BaTi6O13 (P-1): theory against experiment

### Volume
| source | value | notes |
|---|---|---|
| r2SCANh | 11.42 Å³/atom | calculated |
| r2SCAN+U | 11.55 Å³/atom | calculated |
| DFT (r2SCAN) | 11.51 Å³/atom | calculated |
| hybrid DFT (HSE06) | 11.46 Å³/atom | calculated |
| measured | 11.44 Å³/atom | diffraction |